Simulation summary

| Compound | Space group | Case | Functional | Volume [A^3/atom] | experimental value |
|---|---|---|---|---|---|
| Hf₃GeO₈ | P4̄m2 | - | PET-OMat-S (machine-learned potential) | 11.1 | - |
| aurostibite (AuSb₂) | - | - | PBE | 26.0 | volume 24.60 Å³/atom (diffraction) |
| Cd₄HgS₅ | P3m1 | ε_[0001] = -0.8%, uniaxial | Stillinger-Weber (force field) | 24.8 | - |
| beta-GaN | - | - | PBEsol | 11.4 | GaN (P63mc): volume 11.52 Å³/atom (diffraction) |
| ZnSnO₂ | P4mm | - | LDA | 15.6 | - |
| NbTaC₂ | R3̄m | - | vdW-DF-cx | 11.1 | - |
| Li₂FBr | Pmmn | - | PET-MAD-S 1.6 (machine-learned potential) | 14.5 | - |
| ScInN₂ | P3̄m1 | - | PET-OMat-S (machine-learned potential) | 12.3 | - |
| PtNi₃SiGe₃ | Pm | - | PBE | 14.2 | - |
| CdRuPBi | R3m | - | PBE | 22.1 | - |
| normal spinel MgGa₂O₄ | - | P = 1.5 GPa | GFN1-xTB (tight binding) | 10.9 | - |
| SnGe2N4 | Imma | +1.5% biaxial strain in the (001) plane | PBE | 11.6 | - |